Calculated properties

1. Se (C2/m), at 0.5 GPa: TPSS calculated band gap 0.0 eV [experiment: Se (hexagonal, P3121) at ambient pressure: band gap = 1.74 eV (300 K, direct)]
2. intermetallic Mn6GaBi (P-6m2): WC net spin moment 1.3 Bohr magnetons per atom
3. rutile TiO2 (P4_2/mnm), -2% uniaxial strain along [100]: MS2 calculated band gap 2.3 eV [experiment: unstrained TiO2 (rutile, P42/mnm): band gap = 3.0 eV (bulk)]
4. CoF2 (P42/mnm), -3.6% biaxial strain in the (001) plane: r2SCAN unit-cell edge length a 4.490 Å, length of lattice vector c 3.293 Å, density 4.848 g/cm³, mean nearest-neighbour (NN) spacing 1.946 Å, shortest Co–neighbor distance in the first coordination shell 1.946 Å, largest Co–ligand distance in the first coordination shell 2.055 Å [experiment: unstrained CoF2 (P42/mnm): density = 4.46 g/cm³ (298 K); unstrained CoF2 (rutile, P42/mnm): a = 4.7, c = 3.19 Å]
5. Al2PAs (Pmn2_1), on the lattice of Ga2PAs: SCAN (remark: doubtful) electron band mass 0.32 mₑ
6. AlB2N3 (Cmc2_1), +0.8% biaxial strain in the (010) plane: r2SCAN largest B–ligand distance in the first coordination shell 1.653 Å, strain component in the direction normal to (010) -0.374 %
7. Sc3In3GaN7 (scandium indium gallium nitride) (R3m), +2.25% biaxial strain in the (0001) plane: PBEsol electron band mass 0.29 mₑ
8. BaSrRu2O6 (barium strontium ruthenium oxide) (Amm2), -1.2% biaxial strain in the (001) plane: revTPSS DOS within ~0.2 eV of E_F 0.605 states/eV per atom
9. intermetallic RhNiAl2 (P4/mmm), +2.4% uniaxial strain along [001], other dimensions held: MACE-MPA-0 (machine-learned potential) frequency of the lowest Γ-point optical mode (negative values denote imaginary frequencies) 117.4 cm⁻¹
10. InTe (indium telluride), isolated sheet: HSE06@PBE electron affinity 3.5 eV
11. SrCaO2 (strontium calcium oxide) (R-3m): PW91 (remark: without LO-TO splitting) highest optical phonon frequency at Γ 438 cm⁻¹
12. SrCaZr2O6 (strontium calcium zirconium oxide) (P4/mmm): PBE calculated band gap 3.3 eV
13. Pt2Pd4Ge2Si (Pm): PBE E_f -0.5 eV/atom
14. YNbO4 (yttrium niobium oxide) (Cmmm), at 6 GPa: HSE06@PBE calculated band gap 4.4 eV [experiment: YNbO4 (C2/c) at ambient pressure: optical gap = 4.3 eV (luminescence excitation spectrum)]
15. α-Mg, at 1.5 GPa: PBE DOS within ~0.2 eV of E_F 0.421 states/eV per atom, unscreened plasma energy averaged over polarisation directions 7.727 eV, intraband plasma frequency ω_p (E ∥ ab) 7.549 eV, ω_p ∥ c 8.073 eV, ρ_0λ averaged over transport directions 9.454 10⁻¹⁶ Ω m², basal-plane resistivity scaling figure of merit (ρ_0λ) 9.760 10⁻¹⁶ Ω m²
16. KFeSSe (Cc), +1.2% biaxial strain in the (001) plane: PBEsol (remark: not the ground state) net spin moment 0.7 Bohr magnetons per atom
17. Nb2SSe3 (P-6m2): PBE calculated band gap 0.0 eV
18. B2 ScRu: PBE unit-cell edge length a 3.213 Å, density 7.309 g/cm³, mean nearest-neighbour (NN) spacing 2.783 Å, shortest Ru–neighbor distance in the first coordination shell 2.783 Å, largest Ru–ligand distance in the first coordination shell 2.783 Å [experiment: a = 3.203 Å (experimental lattice constant quoted from earlier work), density = 7.4 g/cm³ (B2)]
19. IrBC (P6_3mc): PBE E_f 0.3 eV/atom
20. WNbC2 (tungsten niobium carbide) (P4/mmm), on the lattice of TaNbC2: PBEsol compression modulus 304 GPa
21. cubic GeS (Fm-3m): r2SCAN volume per atom 19 Å³/atom [experiment: GeS (Pnma): volume = 20.48 Å³/atom (diffraction)]
22. TeSe11 (C2), -1.2% biaxial strain in the (001) plane: HSE06@PBE calculated E_g (direct) 0.753 eV
23. Ba2SbI (P4/mmm): LDA+SOC calculated band gap 0.0 eV
24. rock-salt LiCl (Fm-3m): PBE+D3(BJ) (remark: without LO-TO splitting) highest optical phonon frequency at Γ 225 cm⁻¹ [experiment: LiCl (Fm-3m): highest zone-centre phonon = 201 cm⁻¹ (film, far-infrared transmission)]
25. ZrMoTe4 (zirconium molybdenum telluride) (P-6m2): r2SCAN calculated band gap 0.0 eV
26. intermetallic Li2LaGa (Fm-3m): RPBE+D3 Poisson's ratio (Voigt–Reuss–Hill average) 0.247, polycrystalline longitudinal sound velocity 3.833 km/s, polycrystalline transverse sound velocity 2.223 km/s, Debye temperature from elastic constants 265.9 K
27. orthorhombic tridymite (SiO2) (C222_1), +2.4% biaxial strain in the (001) plane: PET-MAD-S 1.6 (machine-learned potential) volume per atom 16 Å³/atom [experiment: unstrained SiO2 (C2221): volume = 15.08 Å³/atom (diffraction)]
28. intermetallic Ti3Pb (P6_3/mmc), +3.6% biaxial strain in the (0001) plane, other dimensions held: r2SCAN DOS within ~0.2 eV of E_F 1.207 states/eV per atom, elastic strain energy 33.75 meV/atom, average of the two in-plane principal stresses (tension taken as positive) 7.814 GPa
29. WPtSe4 (tungsten platinum selenide), isolated sheet: PBE mean nearest-neighbour (NN) spacing 2.549 Å, thickness between the outermost atoms 2.890 Å, unit-cell edge length a 3.555 Å, length of lattice vector b 6.547 Å, average of the 6 shortest interatomic distances from the W site 2.557 Å
30. AlB4N3P2 (Cm): rev-vdW-DF2 calculated E_g (direct) 1.549 eV
31. BaSr2Sn3O9 (barium strontium tin oxide) (P4/mmm), +1.6% biaxial strain in the (001) plane: rigid-ion Morse (force field) volume per atom 14 Å³/atom
32. MgCd2Zn2Te5 (Imm2): rSCAN hole effective mass (harmonic mean over directions) 0.265 mₑ